Simulation summary

In the lab, NaFeO2 (Pna21) shows a Néel temperature of 723 K (β, weak ferromagnetism sets in at same temperature). At the r2SCAN linear response, Monte Carlo level, NaFeO2 (Pna21) (transition: Néel) shows a Néel temperature from linear-response theory of 923 K.

According to PBE+U linear response, Monte Carlo, NiMnSe₂ (Pmma) (transition: Néel) has a Néel temperature from linear-response theory of 432 K.

According to r2SCAN linear response, Monte Carlo, Rb₃Ni₂AuF₉ (P4/mmm) has a Néel temperature from linear-response theory of 222 K.

In the lab, LiFe2F6 (P42nm) shows a Néel temperature of 105 K (by neutron diffraction, on a powder). At the r2SCAN linear response, Monte Carlo level, trirutile LiFe₂F₆ (P4₂nm) shows a Néel temperature from linear-response theory of 197 K.

Measurements on KFeS2 (C2/c) find a Néel temperature of 250 K (by neutron diffraction and heat capacity). According to r2SCAN linear response, Monte Carlo, KFeS2 (C2/c) (transition: Néel) has a Néel temperature from linear-response theory of 310 K.

Experiment gives BaNiF4 (Cmc21) a Néel temperature of 70 K. At the r2SCAN linear response, Monte Carlo level, BaNiF4 (Cmc21) shows a Néel temperature from linear-response theory of 70 K.

According to r2SCAN linear response, Monte Carlo, CuMnInTe3 (Cm) has a Néel temperature from linear-response theory of 31 K.

According to PBE+U linear response, Monte Carlo, RbCoF₄ (P4/mmm) (transition: Néel) has a Néel temperature from linear-response theory of 303 K.